DFT results

With PBEsol+D3(BJ), we obtain for tetradymite-type Bi2Se2Te a calculated minimum vertical band gap of 0.497 eV. As measured, Bi2Se2Te (alloy, R-3m) has a band gap of 0.25 eV (ARPES at 10-80 K).

Calculations on the (11-20) surface plane of w-BN (thickness t = 6.4 Å) with PBEsol yield a calculated minimum vertical band gap of 3.974 eV. Experimentally, BN (hexagonal (layered), P63/mmc) has a smallest direct gap of 6.42 eV (film, 300 K, photocurrent excitation spectroscopy).

With PBEsol, we obtain for the (11-20) surface of CdZn4S5 [R3m] (7.7 Å film) a calculated minimum vertical band gap of 2.349 eV. When CdZn4S5 (alloy, F-43m) is measured, the band gap is 3.25 eV (film, 190 nm, optical absorption).

Calculations on a nanosheet of As4P3I3 [Cm] (2-layer-thick film) with HSEsol (remark: doubtful: the step to a band edge, which was taken from another method's bands, may not hold here) yield a calculated minimum vertical band gap of 0.191 eV.

Calculations on Ga2TeSe [R3m] with HSE06@PBE (remark: doubtful: the step to a band edge, which was taken from another method's bands, may not hold here) yield a calculated minimum vertical band gap of 0.639 eV. As measured, GaTe0.5Se0.5 (alloy, monoclinic, C2/m) has a band gap of 1.8 eV (nanostructure, photoluminescence).

Calculations on the (11-20) surface plane of InGaP2 [P3m1] (thickness t = 4.0 Å) with PBEsol+D3(BJ) yield a calculated minimum vertical band gap of 1.968 eV. Experimentally, bulk Ga0.5In0.5P (alloy, F-43m) has a band gap of 1.98 eV.

Calculations on B1 NaF with HSE06@PBE yield a calculated minimum vertical band gap of 9.055 eV. When it is measured, the band gap is 11.5 eV.

With HSE06, we obtain for the (001) surface plane of altaite (PbTe) (thickness t = 19.7 Å) a calculated minimum vertical band gap of 1.542 eV. Experiment gives bulk PbTe (rocksalt, Fm-3m) a smallest direct gap of 0.32 eV (300 K).